At the vdW-DF2 level, BaLiB9O15 (R-3c) shows a formation energy of -2.7 eV/atom.
At the revTPSS level, mullite-type Fe4Bi2O9 shows a lattice constant a of 7.938 Å, a lattice constant b of 8.506 Å and a lattice constant c of 6.010 Å. In experiments on it, a = 7.976, b = 8.444, c = 6.006 Å (orthorhombic Pbam, 300 K, neutron powder diffraction, on the paper's own axes).
According to MS2, hcp Cd (P6_3/mmc) has an elastic constant C33 of 55.1 GPa, an elastic constant C44 of 21.2 GPa and an elastic constant C66 of 45.3 GPa. As measured, it has a C33 of 51.3 GPa (hexagonal, single crystal, 293 K, isothermal), a C44 of 20.1 GPa (hcp, 293 K) and a C66 of 37.74 GPa (single crystal, 300 K).
At the optB86b-vdW level, B1 AgBr shows an elastic constant C33 of 72.6 GPa, an elastic constant C44 of 6.3 GPa and an elastic constant C66 of 6.3 GPa. When it is measured, the C44 is 7.24 GPa (NaCl type, single crystal, 300 K).
According to GGA-PBEsol, GdAs (Fm-3m) has a net magnetic moment of 3.5 μB/atom.
According to optB88-vdW, Reuss's bound, as under hydrostatic pressure, MnBi2Te4 (R-3m) has a bulk modulus of 31 GPa.
At the MACE-MPA-0 (a learned potential that was trained on PBE), at its own relaxed structure and not DFT's level, Heusler GaTiNi2 (Fm-3m) shows a volume of 13 Å³/atom. Measurements on it find a volume of 12.71 Å³/atom (diffraction).
At the GGA-PBE level, spinel Fe2CdO4 shows a spin moment of Fe of 3.63 μB.